Computed values

Formula, Symmetry, System, Method, Remark, Result, lab value
tetragonal SrHfO3, I4/mcm, -, r²SCAN, -, density ρ 7.678 g cm⁻³; avg. NN distance rNN 2.179 angstrom; lattice constant a 5.733 angstrom; cell length c 8.267 angstrom; mean interatomic distance between hafnium and its 6 nearest neighbouring atoms 2.068 angstrom, SrHfO3 (perovskite): density = 7.74 g/cm³ (from unit-cell volume)
Cu₃Ga, "P6₃/mmc, no. 194", -, revPBE+D3(BJ), -, density of states within about 0.2 eV of the Fermi energy 0.296 states/eV per atom, -
MgZnO₂ (112̄0), "R3m, no. 160", film thickness 6.4 Å, r²SCAN, -, computed E_gap 2.42 eV, "Mg0.5Zn0.5O (alloy): band gap = 4.5 eV (film, metastable solid solution)"
2H-TaS₂, "P6₃/mmc, no. 194", "ultrathin sheet, 5-layer-thick film", r²SCAN, -, WF 6.09 eV, TaS2 (P63/mmc): work function = 5.6 eV
PtPdSe₂S₂, "P2₁/c, no. 14", "point defect Vac_S⁰, 24-atom supercell, elemental reference states", LDA, -, defect formation enthalpy ΔHf 2.82 eV, -
vacancy-ordered double perovskite Cs₂SnCl₆ (110), "Fm3̄m, no. 225", film thickness 7.3 Å, GGA-PBEsol, -, specific surface energy 0.09 J/m2, -
WC-type TaN, -, "point defect Cᵢ⁰, 36-atom simulation cell, -1% equibiaxial strain parallel to (0001)", GGA-PBEsol, -, density of states within about 0.4 eV of the Fermi energy 0.128 states/eV per atom, -
Nb₄CN₃, "Pm3̄m, no. 221", -, PET-OMat-S (machine-learned potential), -, G_Hill 112.9 GPa; E_VRH 297.9 GPa; maximum zone-centre vibrational frequency of the computational cell 505.6 cm⁻¹, -
TiAlO₃, "R3c, no. 161", -, optB86b-vdW, -, net spin moment 0.20 μB/atom, -
L12 AuAg3, Pm-3m, "(111) surface, 9.4 Å film", LDA (VWN), doubtful: it includes the strain energy of another functional's geometry, specific surface energy 1.19 J/m2, -
fcc Sr, -, "point defect La_Sr, 12.5% La doping", revPBE, -, largest local magnetic moment (spin contribution) 0.508 Bohr magnetons, -
LiGeNbO₅, "Pnma, no. 62", "point defect Li_Nb⁰, cell size N_atoms = 32", GGA-PBE, -, net μ_spin per cell 4 Bohr magnetons; largest local magnetic moment (spin contribution) 1.111 Bohr magnetons, -
CoCu₄ (100), "C2/m, no. 12", film thickness 14.6 Å, GGA-PBEsol, -, WF 4.79 eV, -
BaPbCaWO₆, "I4̄, no. 82", -, GGA-PBEsol, doubtful: the cell and its end members may not have kept one structure, ΔH_mix relative to Ba₂CaWO₆ (I4/m) and Pb₂CaWO₆ (I4/m) 0.458 meV/atom, -
Zr₂VRe₃, "P6₃/mmc, no. 194", -, TPSS, -, density of states within about 0.4 eV of the Fermi energy 0.819 states/eV per atom, -
VNbSe4, P21/c, -, GGA-PBEsol, -, density of states within about 0.4 eV of the Fermi energy 0.616 states/eV per atom; degree of spin polarisation around EF 23.80 %; largest local magnetic moment (spin contribution) 1.208 Bohr magnetons, -